With HSE06, we obtain for AlLiO$_6$Si$_2$ (C2/c, #15) a theoretical band-gap energy of 7.55 eV.
With r²SCAN, we obtain for the intermetallic V$_4$Al(001) surface (I4/mmm, #139) a surface energy of 2.12 J/m^2.
Calculations on europium beryllium zinc silicide (Eu$_2$BeZnSi$_2$) (Pmmn, #59) with r²SCAN yield a volume of 20.9 Å³/atom.
With GGA-PBE, we obtain for silver copper oxide (AgCuO$_2$) (Pmmm, #47) an E$_{form}$ of -0.36 eV per atom.
Calculations on YIrTe (F-43m) with r²SCAN yield a modulus of rigidity (G) of 52 GPa and an E-modulus of 136 GPa.
With r2SCAN+U fit to orders, mean field, we obtain for pyrochlore Mn$_2$O$_7$Tl$_2$ a T$_C$^MFA (total-energy mapping) of 211 K.
Calculations on cerium uranium oxide (CeU$_2$O$_6$) (P$\bar{3}$m1, #164) with r2SCAN+U yield a volume of 13.6 Å³/atom.
With r²SCAN, we obtain for sodium zinc titanium oxide (Na$_2$ZnTiO$_4$) (P2/c, #13) a total magnetic moment per atom of 0.00 μB/atom.
Calculations on Na4Mn5O10 (C2/m) with r2SCAN+U+rVV10 yield a ρ$_{calc}$ of 4.24 g/cm3.
With r²SCAN, we obtain for BiGeNi$_3$S$_2$ (R$\bar{3}$m, #166) a total magnetic moment per atom of 0.00 μB/atom.
Calculations on PrAlO3 (Pm-3m) (no spin) with GGA-PBE yield a volume of 10.9 Å³/atom. When PrAlO3 (R-3c) is measured, the volume is 10.78 Å³/atom (diffraction).
With r2SCAN+U, we obtain for F$_2$MnO$_3$S (P$\bar{1}$, #2) a site magnetic moment (max.) of 4.15 μB, a spontaneous magnetization of 0.00 T and a FM stabilisation energy against the most favourable competing order of -2 meV per magnetic atom.